formula	space group	system	theory	result	lab value
InBr3 (indium tribromide)	P-3m1, No. 164	at 12 GPa	PBEsol	lattice parameter a 4.630 Å; lattice parameter c 5.269 Å; D_calc 6.018 g cm⁻³; avg. NN distance rNN 2.715 Å; mean radius of the first coordination shell around the bromine site 3.012 Å	InBr3 (C2/m) at ambient pressure: density 4.74 g/cm³ (298 K)
Ni3S2	R32	-2.4% uniaxial strain along [11-20]	PET-OMAD-S (machine-learned potential)	average volume per atom 12.7 Å³ per atom	unstrained Ni3S2 (R32): volume 13.50 Å³/atom (diffraction)
SnSi3CGe3	Pmm2, No. 25	-3.6% biaxial strain in the (001) plane, other dimensions held	rSCAN	DOS within ~0.2 eV of EF 0.113 states/eV per atom	-
LaAgTa2O7	I-4m2, No. 119	-1% uniaxial strain along [110]	optB88-vdW	calculated Eg (direct) 1.335 eV	-
Ta2ZnSn	Pmmm, No. 47	+1.6% biaxial strain in the (001) plane	PBE	lattice parameter a 2.962 Å; b-axis length 4.395 Å; lattice parameter c 5.718 Å; D_calc 12.18 g cm⁻³; avg. NN distance rNN 2.817 Å; smallest first-neighbour distance of tantalum 2.774 Å	-
MgW	Cmmm, No. 65	+1.5% biaxial strain in the (001) plane	PBE	average volume per atom 17.6 Å³ per atom	unstrained MgW (P2/c): volume 32.58 Å³/atom (diffraction)
Ga2AlP3	P-3m1	-	PBE	D_calc 4.239 g cm⁻³; avg. NN distance rNN 2.554 Å; lattice parameter a 3.638 Å; lattice parameter c 8.864 Å; average Ga-site bond length (6 nearest neighbors) 2.583 Å	-
monoclinic ZrO2	P21/c	+2.25% biaxial strain in the (001) plane, other dimensions held	HSE06@PBE	calculated Eg 5.56 eV	unstrained ZrO2 (P21/c): band gap 5.5 eV